{"compound": "rhombohedral BFO", "space_group": "R3c", "method": "PBEsol+SOC", "net moment [μB per atom]": 0.00, "experiment": "BiFeO3 (perovskite): saturation moment per atom = 0.01 μB (in a saturating field, 5 K, weak ferromagnetism of canted antiferromagnet, epitaxial film, SQUID magnetometry)"}
{"compound": "tetragonal MgWPd6", "space_group": "P4/mmm", "method": "DFT (PBEsol)", "remark": "doubtful", "resistivity from phonons at 300 K (in the basal plane) [μΩ cm]": 32.27, "resistivity from phonons at 300 K (along c) [μΩ cm]": 60.18, "electron-phonon coupling constant λ": 0.131, "electrons' mean free path at 300 K [nm]": 12.17}
{"compound": "orthorhombic GaVO4 (gallium orthovanadate)", "space_group": "Cmcm", "method": "DFT (r2SCAN)", "hole mass (harmonic mean over directions) [m_e]": 1.797, "shear modulus (Hill average) [GPa]": 63.09, "Young's modulus (Hill average) [GPa]": 159.3, "highest zone-centre vibration of the computed cell [cm⁻¹]": 970.5, "Poisson's ratio (Hill average)": 0.263, "longitudinal speed of sound in a polycrystal [km/s]": 6.649}
{"compound": "CuAu-I ordered InGaAs2", "space_group": "P-4m2", "method": "r²SCAN0", "computed smallest direct gap [eV]": 1.512, "experiment": "Ga0.5In0.5As (alloy, F-43m): band gap = 0.72 eV (polycrystal, 300 K, direct, n = 5e16 to 2.5e18 cm-3, photoconductivity)"}
{"compound": "tetragonal PdPtAgGa", "space_group": "I4/mmm", "system": "+2% isotropic strain within the (001) plane", "method": "HISS", "remark": "without LO-TO splitting", "top optical phonon [cm⁻¹]": 219}
{"compound": "orthorhombic InAl3P4", "space_group": "Amm2", "system": "external pressure of 3 GPa", "method": "GFN1-xTB (tight binding)", "volume [Å³ per atom]": 21.8}
{"compound": "InGa2AlP2As2", "space_group": "Cm", "method": "DSH", "computed band gap [eV]": 1.88}
{"compound": "orthorhombic ReCrB2", "space_group": "Amm2", "method": "OFR2", "density of states within about 0.2 eV of the Fermi level [states/eV per atom]": 0.611, "mean Fermi velocity [10⁵ m/s]": 4.204}
{"compound": "YAuSi", "space_group": "P63mc", "method": "MACE-MPA-0 (machine-learned potential)", "energy of formation [eV per atom]": -0.83}
{"compound": "rhombohedral Sc2BiSe", "space_group": "R-3m", "method": "DFT (PBEsol)", "density [g/cm³]": 6.915, "mean distance to the nearest neighbour [Å]": 2.779, "lattice constant a [Å]": 3.963, "lattice constant c [Å]": 20.01, "mean distance from the Sc site to its 6 nearest neighbours [Å]": 2.836}
{"compound": "rhombohedral Ge4SSeTe2", "space_group": "R3m", "system": "-1% isotropic strain within the (0001) plane", "method": "DFT (r2SCAN)", "lattice constant a [Å]": 3.985, "lattice constant c [Å]": 43.61, "density [g/cm³]": 5.454, "mean distance to the nearest neighbour [Å]": 2.681, "shortest distance from Ge to its first shell of neighbours [Å]": 2.564, "longest distance from Ge to its first shell of neighbours [Å]": 3.318}
{"compound": "Hf2SnS2Se4", "space_group": "P3m1", "method": "HSE06+D3(BJ)", "lowest optical phonon at the zone centre (negative if imaginary) [cm⁻¹]": 22.48}
{"compound": "tetragonal AuSn2In", "space_group": "I-4m2", "method": "LAK", "remark": "doubtful: it includes the strain energy of another functional's geometry", "energy of formation [eV per atom]": 0.24}
{"compound": "SrMgNBr", "space_group": "R-3m", "method": "DFT-LDA", "lowest optical phonon at the zone centre (negative if imaginary) [cm⁻¹]": 45.44}
{"compound": "orthorhombic SrAg2InGe", "space_group": "Imm2", "method": "PET-OMat-S (machine-learned potential)", "volume [Å³ per atom]": 24.1}
{"compound": "trigonal SnSi2Ge3", "space_group": "P3m1", "method": "hybrid DFT (HSE06)", "remark": "doubtful", "computed band gap [eV]": 0.30}
{"compound": "tetragonal Hf4IrAu", "space_group": "P4/mmm", "system": "uniaxially strained by +2% along [001]", "method": "hybrid DFT (HSE06)", "volume [Å³ per atom]": 19.8}
{"compound": "rhombohedral InAlN2", "space_group": "R3m", "system": "-0.8% isotropic strain within the (10-10) plane", "method": "PBEsol+D3", "volume [Å³ per atom]": 12.7}
{"compound": "rock-salt cadmium(II) oxide", "method": "rev-vdW-DF2", "volume [Å³ per atom]": 13.3, "experiment": "volume = 12.94 Å³/atom (diffraction)"}
{"compound": "Ag2Al3", "space_group": "I4/mmm", "method": "DFT (PBEsol)", "density of states within about 0.2 eV of the Fermi level [states/eV per atom]": 0.247, "Drude plasma energy (mean over directions) [eV]": 8.080, "Drude plasma energy (in the basal plane) [eV]": 9.423, "Drude plasma energy (along c) [eV]": 4.271, "resistivity times mean free path, ρλ (mean over directions) [10⁻¹⁶ Ω m²]": 10.16, "resistivity times mean free path, ρλ (in the basal plane) [10⁻¹⁶ Ω m²]": 7.630}
{"compound": "monoclinic InNbO4 (indium orthoniobate)", "space_group": "P21/c", "method": "DFT (PBEsol)", "volume [Å³ per atom]": 12.3, "experiment": "InNbO4 (P2/c): volume = 11.96 Å³/atom (diffraction)"}
{"compound": "InSbF6", "space_group": "C2/m", "system": "+2.25% shear strain between [100] and [010]", "method": "DFT (r2SCAN)", "static permittivity": 9.7}
{"compound": "MnFe2ZnN", "space_group": "P4/mmm", "system": "+2% biaxial strain in the (110) plane", "method": "r²SCAN+rVV10", "computed band gap [eV]": 0.00}
{"compound": "Ba3SiO5", "space_group": "P-43m", "method": "r²SCAN+D4", "remark": "doubtful", "hole mass (harmonic mean over directions) [m_e]": 1.028}
{"compound": "cubic CsK3AuCl3", "space_group": "Pm-3m", "system": "(111)-plane biaxial strain: +3%, cell clamped out of plane", "method": "DFT (r2SCAN)", "energy relative to the unstrained cell [meV/atom]": 6.480, "mean in-plane stress, positive in tension [GPa]": 0.890}
{"compound": "monoclinic RbKZnSn", "space_group": "P21/m", "system": "+1.2% isotropic strain within the (001) plane", "method": "hybrid DFT (HSE06)", "computed smallest direct gap [eV]": 0.958, "energy relative to the unstrained cell [meV/atom]": 0.469, "mean in-plane stress, positive in tension [GPa]": 0.165}
{"compound": "monoclinic Ca2CdI5Br", "space_group": "Cm", "method": "HSE06+D3(BJ)", "volume [Å³ per atom]": 35.9}
{"compound": "monoclinic TiPt2S3Se3", "space_group": "Cm", "method": "PET-OMAD-S+D3(BJ) (machine-learned potential)", "volume [Å³ per atom]": 18.2}
{"compound": "tetragonal Sc4La", "space_group": "I4/m", "method": "DFT (PBEsol)", "lowest optical phonon at the zone centre (negative if imaginary) [cm⁻¹]": 81.68}
{"compound": "Mg3Y6Cu2Ni", "space_group": "Cmmm", "method": "PET-OMat-S (machine-learned potential)", "volume [Å³ per atom]": 23.9}
{"compound": "BaMgPd2Ag2", "space_group": "P-3m1", "method": "rSCAN", "computed band gap [eV]": 0.00}
{"compound": "N4I3BrCl4", "space_group": "P-1", "method": "PET-OMat-S+D3(BJ) (machine-learned potential)", "shear modulus (Hill average) [GPa]": 2.71, "Young's modulus (Hill average) [GPa]": 6.89, "highest zone-centre vibration of the computed cell [cm⁻¹]": 2423, "energy of mixing from NBrCl and NICl in the P-1 structure [meV/atom]": 0.860, "Poisson's ratio (Hill average)": 0.273}